C1 N2 Ti1 (R-3m, No. 166) | r²SCAN | cell volume per atom 10.5 Å3/atom
MoMnC (P21/c) | PBEsol | cell volume per atom 10.9 Å3/atom
C5 V6 (P-1, No. 2), ISPIN = 1 | r²SCAN | cell volume per atom 9.6 Å3/atom; vs measured: C5 V6 (P3112): volume 9.79 Å³/atom (diffraction)
In3 S4 Sb1 (P21/m, No. 11) | r²SCAN+rVV10 | cell volume per atom 26.5 Å3/atom